DFT results

Calculations on InAlGa2As2Sb2 in Cm with DFT (r2SCAN) yield a longitudinal wave velocity of the polycrystalline aggregate of 4.493 km/s, a polycrystalline transverse sound velocity of 2.571 km/s and an elastic Debye temperature θ_D of 282.7 K.
Calculations on a silver substitutional on cadmium (Ag_Cd) in chalcopyrite cadmium germanium arsenide (substituted fraction x = 1/10) with DFT (r2SCAN) yield an energy of substitution of 1.13 eV.
Calculations on CuAg3Sb4S8 in Pm with DFT (LDA) (remark: doubtful: it includes the strain energy of another functional's geometry) yield a ΔH_mix relative to CuSbS2 (Pnma) and AgSbS2 (Pnma) of 2.469 meV/atom.
Experimentally, CeSb (Fm-3m) has an ordered moment of 2 μB (magnetically ordered phases, for Ce, quoted from earlier experiments). Calculations on CeSb in Fm-3m with PBEsol+SOC yield a density of electronic states g(E) within roughly 0.2 eV on either side of the Fermi level of 4.657 states/eV per atom, a largest local magnetic moment (spin contribution) of 0.636 μ_B and a largest absolute orbital contribution to an atom's magnetic moment of 0.731 μ_B.
Calculations on a (0001) film of Rh2In3 intermetallic (ca. 11 Å thick) with WC yield an E_vac − E_F of 4.39 eV.
Calculations on a (101)-oriented surface of MoRu3Al2 intermetallic in P4/mmm (8.5 Å thick film) with DFT (PBEsol) yield an E_vac − E_F of 4.27 eV.
Calculations on the (010) surface of ZrTi2WN2 in Amm2 (10.4 Å film) with MS0 yield a density of electronic states g(E) within roughly 0.2 eV on either side of the Fermi level of 0.664 states/eV per atom.
With HSEsol, we obtain for a neutral Sb vacancy (6-fold site) in MnSb4Se7 in C2/m (36-atom cell) (remark: not the ground state) a theoretical largest eigenvalue gap in the neighborhood of the Fermi level of 0.923 eV, a net spin magnetization integrated over the cell of 12 μ_B and a largest local magnetic moment (spin contribution) of 4.437 μ_B.